Computed values

We ran r²SCAN on 2H delafossite copper(I) aluminate and found that its electronic permittivity is 5.25, its ionic permittivity is 3.79, its refractive index is 2.29, its birefringence is 0.359, its reflectance below the gap is 0.154 and its electronic polarisability is 5.54 Å³ per formula unit. Experimentally, CuAlO2 (R-3m) has an electronic permittivity of 3.6 (single crystal, along c, refractive index from interference fringes). When tetragonal Ba2SrBN3 (space group P4/mmm) is calculated with HSE06, the electronic permittivity is 4.97, the refractive index is 2.23, the birefringence is 0.475, the reflectance below the gap is 0.145 and the electronic polarisability is 18.9 Å³ per formula unit.